First-principles data

| Crystal | Space group | Case | measured | Theory | Remark | Result |
|---|---|---|---|---|---|---|
| Hg₂Cd₆S₇Se | P3m1 | - | - | HSE | - | calculated band-gap energy 1.30 eV |
| Fe2Pt | C2/m | - | - | GGA-PBEsol | doubtful: the cells may differ in a second way, such as a distortion that only some of them made, so their differences needn't come from the stated change | R(589 nm) 59.64 %; refractive index n (λ = 589 nm) 2.819; imaginary refractive index (589 nm) 3.654; refractive index n (λ = 193 nm) 1.252; imaginary refractive index (193 nm) 1.660 |
| InTe | - | freestanding sheet | - | revTPSS | - | ionization potential (IP) 5.54 eV |
| BiSbTe₃ | C2/m | - | - | DFT-LDA | doubtful: it includes the strain energy of another functional's geometry | E_form -0.01 eV per atom |
| RuSe₂ | P4₂/mnm | - | RuSe2 (Pa-3): volume 17.42 Å³/atom (diffraction) | OFR2 | - | atomic volume 20.0 Å3/atom |
| Au₆In₂Ge | C2/m | - | - | GGA-PBEsol | without LO-TO splitting | highest phonon wavenumber at q = 0 (without LO–TO splitting) 148 cm⁻¹ |
| BaLaMn₂S₅ | P4/mmm | pressurized to 8 GPa | - | WC | - | calculated band-gap energy 0.00 eV |
| TiSnPtS₆ | P3m1 | (0001) plane strained biaxially by +0.8% | - | r2SCAN+rVV10 | - | atomic volume 20.7 Å3/atom |
| V₂Pt₃ | Cmcm | in the unit cell of V₂Ni₃ | - | HSE | - | calculated band-gap energy 0.00 eV |
| Al₄GaN₄As | I4̄m2 | - | - | GGA-PBEsol | doubtful | R(589 nm) 8.508 %; refractive index n (λ = 589 nm) 1.791; imaginary refractive index (589 nm) 0.202 |
| TaW₄Cr₄ | I4/mmm | (001) plane strained biaxially by +1% | - | MACE-MPA-0 (machine-learned potential) | - | ΔE vs. the undeformed cell 4.484 meV atom⁻¹; mean biaxial stress (tension positive) 4.921 GPa |
| K₃NaAg₂SbBi | P1 | - | - | HSE | - | atomic volume 33.7 Å3/atom |
| SrRuCoO₆ | P312 | - | - | GGA-PBEsol | - | magnetization M 0.11 μB per atom |
| BaIrAlO₆ | P3̄1c | - | - | SevenNet-0 (machine-learned potential) | - | atomic volume 14.7 Å3/atom |
| Pb₄SO₃ | P4̄3m | - | - | GGA-PBEsol | - | atomic volume 24.2 Å3/atom |
| Ti2Nb6C4AsP3 | Cm | - | - | GGA-PBEsol | - | calculated band-gap energy 0.00 eV |